Computed values

r2SCAN predicts that monoclinic NaAgCo<sub>2</sub>O<sub>3</sub> (space group C2/c) has a net magnetic moment of 0.0 μB/atom.

LDA gives cubic CrMn<sub>2</sub>Co (space group Fm-3m) (remark: doubtful) a net magnetic moment of 1.2 μB/atom.

r2SCAN gives Mn2AlGaGe2 (space group Imma) (spins alternating (110) planes) a net magnetic moment of 0.0 μB/atom.

PBEsol predicts that Cs2Rh2NiS4 (space group Fmmm) has a net magnetic moment of 0.1 μB/atom.

r²SCANh predicts that trigonal AgCoRhF<sub>6</sub> (space group P312) has a net magnetic moment of 0.3 μB/atom.

HSE06 gives Mg2MnIBr5 (space group Cm) (spins alternating (110) planes) a net magnetic moment of 0.0 μB/atom.

HSE06+D3(BJ) predicts that VWS3Se (space group P3m1) (at 8 GPa) has a net magnetic moment of 0.2 μB/atom.

r²SCAN0 gives LiGaMn2O6 (space group R3) (spins ferromagnetic) a net magnetic moment of 0.6 μB/atom.

BEEF-vdW predicts that monoclinic Co<sub>3</sub>Cu<sub>3</sub>Sn<sub>2</sub> (space group Pm) has a net magnetic moment of 0.1 μB/atom.

rVV10 gives Re2Pt2Se5Te3 (space group P3m1) a net magnetic moment of 0.2 μB/atom.

HSE06 predicts that CrSBr (space group Pmmn) (on the lattice of CrSCl) has a net magnetic moment of 1.0 μB/atom. Experimentally, unstrained CrSBr (orthorhombic layered van der Waals, Pmmn) has a saturation moment per atom of 0.9167 μB (single crystal, in a saturating field, magnetization).

PBEsol predicts that MnFeSn2 (space group P4/mmm) (remark: not the ground state) has a net magnetic moment of 0.9 μB/atom.

HSE06 gives trigonal BaFePtO<sub>6</sub> (space group P-31c) (FM) a net magnetic moment of 0.2 μB/atom.

PBEsol predicts that monoclinic Ca<sub>2</sub>RuAu<sub>3</sub>O<sub>6</sub> (space group C2/m) has a net magnetic moment of 0.2 μB/atom.

HSE06 gives zinc manganese tungsten oxide (Zn2MnWO6) (space group P2_1/c) a net magnetic moment of 0.5 μB/atom.

r2SCAN predicts that FeIr6Cu (space group P4/mmm) (-2.4% uniaxial strain along [110]) has a net magnetic moment of 0.6 μB/atom.

r2SCAN gives orthorhombic MoCoPt<sub>2</sub> (space group Pmm2) (90° spin spiral) a net magnetic moment of 0.0 μB/atom.

r²SCAN+rVV10 gives tetragonal Ti<sub>4</sub>MnCu<sub>3</sub> (space group P4/mmm) a net magnetic moment of 0.3 μB/atom.

r2SCAN gives orthorhombic Co<sub>3</sub>Si (space group Pmmn) a net magnetic moment of 1.0 μB/atom.

PBEsol gives VO<sub>2</sub>(R) ([110], [001] shear strain component = +2.4%) a net magnetic moment of 0.3 μB/atom.

HSE06 predicts that cubic CaNiO<sub>3</sub> (space group Pm-3m) (remark: doubtful) has a net magnetic moment of 0.1 μB/atom.

HSE06 gives Y3Co3In (space group Cmcm) (remark: doubtful: it relaxed to a cell whose proportions differ from the given one's by over 8%) a net magnetic moment of 0.6 μB/atom.

PBEsol predicts that monoclinic CsVS<sub>2</sub>O<sub>8</sub> (space group C2/m) has a net magnetic moment of 0.2 μB/atom.

r2SCAN predicts that orthorhombic Mn<sub>3</sub>Al<sub>4</sub> (space group Immm) has a net magnetic moment of 1.2 μB/atom.